Crystal	Symmetry	System	observed	Theory	Result
Cd<sub>3</sub>SrO<sub>4</sub>	No. 65	gap: HSE06, wavelength: 589, thickness: 500	-	r²SCAN with independent particles and HSE06's gap, at long wavelengths	long-wave refractive index by independent particles 2.167; long-wave birefringence by independent particles 0.014
IrSbTe	No. 198	-	-	strained cells' stresses (r²SCAN)	longitudinal modulus, as AMSET was given it 252 GPa
LuLi<sub>3</sub>Cl<sub>6</sub>	No. 5	-	-	Boltzmann equation in r²SCAN	mean width of the phonons, as a share of their frequency, in r2SCAN at 300 K 42.0 %
AlInO<sub>3</sub>	No. 194	-	-	DFT-r2SCAN	volume 10.9 Å³ per atom
Mg2In2S5	P-3m1	-	-	r²SCAN+rVV10	density 3.64 g/cm³; energy above competing phases 41 meV/atom; cohesive energy 3.86 eV/atom
ULu<sub>6</sub>O<sub>12</sub>	No. 148	-	-	DFT-r2SCAN	free path beyond which half of the heat is carried at 300 K by the Boltzmann equation in r2SCAN 51.0 nm; share of the heat-carrying phonons' scattering that is by four-phonon collisions at 300 K by the Boltzmann equation in r2SCAN 21.6 %
AgCuGa2Se4	I-4	-	-	DFT-r2SCAN	formation energy -0.55 eV per atom
ZnTe	-	-	volume = 28.22 Å³/atom (diffraction), bulk modulus = 50.9 GPa	AFQMC on the volume (with the RPA's size correction)	volume by AFQMC 28.49 Å³ per atom; correction by AFQMC to the volume -0.3 %; bulk modulus by AFQMC 50 GPa